[HSEsol] Li3TaSe4 (I-42m): calculated band gap = 3.1 eV
[DFT-PBE] WMnFe3Ge2 (R3m): density = 10.04 g/cm³, energy above competing phases = 34 meV/atom, cohesive energy = 5.01 eV/atom, states at Fermi level = 0.41 per eV per atom
[DFT-r2SCAN] Ba3Tb2O5Cl2 (I4/mmm): formation energy = -3.3 eV per atom
[DFT-HSE06] Li4Fe6O11 (C2): largest atomic moment = 3.73 μB, magnetisation = 0.00 T, lead of parallel spins over the best other order = -295 meV per magnetic atom
[r2SCAN+U] CsCr2F6 (C2/m) (remark: the magnetic order is undecided): largest atomic moment = 3.10 μB, magnetisation = 0.56 T, lead of parallel spins over the best other order = 1 meV per magnetic atom
[DFT-PBE] Zr3TaSe6 (P6322): formation energy = -1.2 eV per atom
[DFT-r2SCAN] Na2AgI4 (P-1): volume = 35 Å³ per atom
[r2SCAN+U] AgFe2OF5 (Imma): net magnetic moment = 0.0 μB per atom
[DFT-r2SCAN] TiSiAs (I4/mmm): shear modulus = 98 GPa, Young's modulus = 236 GPa
[DFT-r2SCAN] BaCu2P2 (I4/mmm): volume = 19 Å³ per atom
[DFT-r2SCAN] BaLuF5 (P4/mmm): density = 7.03 g/cm³, energy above competing phases = 35 meV/atom, cohesive energy = 5.84 eV/atom
[DFT-r2SCAN] LiCaSbO4 (P2/m): calculated least direct gap = 3.33 eV
[DFT-r2SCAN] Zr3RhIr2Sn3 (P-62c): formation energy = -0.9 eV per atom
[r2SCAN+rVV10] CsClO4 (P21/m): density = 3.49 g/cm³, cohesive energy = 3.06 eV/atom [measured: CsClO4 (Pnma): density 3.327 g/cm³ (298 K)]
[DFT-PBEsol] MgV2O6 (C2/c): volume = 14 Å³ per atom [measured: MgV2O6 (C2/m): volume 11.28 Å³/atom (diffraction)]
[DFT-r2SCAN] Ba2SrSi3O9 (Cmc21): volume = 16 Å³ per atom
[DFT-r2SCAN] Sr2CaAs2 (Cmc21): density = 3.78 g/cm³, energy above competing phases = 27 meV/atom, cohesive energy = 3.63 eV/atom
[PBE0] Li2SiF6 (P312): calculated least direct gap = 11.74 eV, density = 2.88 g/cm³, energy above competing phases = 23 meV/atom [measured: Li2SiF6 (hexagonal, P321): density 2.8 g/cm³]
[r2SCAN+rVV10] Sr2AsBr (R-3m): volume = 33 Å³ per atom
[DFT-r2SCAN] AgCd2GaTe4 (I-42m): volume = 33 Å³ per atom
[DFT-r2SCAN] Zr5Pb3Se (P63/mcm): net magnetic moment = 0.0 μB per atom
[PBE+U] Li4FeCr3O8 (P-4m2): density = 4.26 g/cm³
[DFT-r2SCAN] inverse spinel Mg2TiO4 (Imma): net magnetic moment = 0.0 μB per atom
[DFT-PBE] Y3Sc3RuPd2 (P-62m): volume = 23 Å³ per atom